Computed values

cubic double perovskite Ba₂YNbO₆, (110) face, 6.0 Å film by PBEsol -> ionization potential 5.05 eV
B1 In1 P2 (P3m1), (11-20) face, 3.7 Å film by PBE -> ionization potential 5.26 eV
In2SeS (R3m), sheet, 4 layers by PBE0@PBE (remark: doubtful) -> ionization potential 5.98 eV
orthorhombic Ta₃N₅, (001) face, 15.4 Å film by HSE06@PBE -> ionization potential 5.38 eV [experimental value: Ta3N5 (orthorhombic, Cmcm): ionisation energy 6.2 eV (nanostructure, UPS)]
Hf1 O2, (001)-oriented slab, about 10 Å thick by PBE -> ionization potential 7.38 eV
bulk Janus 3R-MoSSe, 2D sheet, 2 layers by rev-vdW-DF2 (remark: doubtful) -> ionization potential 4.72 eV
ordered In₀.₅Ga₀.₅Se (P3m1), 2D sheet, 3 layers by r2SCAN+D3(BJ) (remark: doubtful) -> ionization potential 5.98 eV
As2 Ga3 Sb1 (Imm2), (010) face, 12.5 Å film by PBE+D3(BJ) -> ionization potential 4.57 eV
alpha-GeS, 2D sheet, 3 layers by HSE06@PBE -> ionization potential 5.22 eV [experimental value: GeS (orthorhombic layered, Pnma): ionisation energy 5.74 eV (XPS)]
In3P2Sb (I-4m2), (100) surface, 4.3 Å film by LDA -> ionization potential 4.94 eV
Al1 Ga1 N4 Y2 (Cm), (010) face, 7.0 Å film by HSE06@PBE -> ionization potential 4.41 eV
ordered Mg₀.₇₅Zn₀.₂₅O (P4/mmm), (110) face, 4.2 Å film by HSEsol -> ionization potential 5.84 eV
monoclinic As₂Se₃, 2D sheet, 3 layers by PBE+D3 -> ionization potential 5.04 eV
Ni2 Sb2 Sr1 Ti1 (R3m), (11-20) face, 8.6 Å film by LDA -> ionization potential 3.59 eV
C2 Ge1 Pb3 (P3m1), (11-20) face, 4.0 Å film by r2SCAN -> ionization potential 4.80 eV
Mg1 Se3 Zn2 (Imm2), (010) face, 12.2 Å film by TPSS -> ionization potential 6.09 eV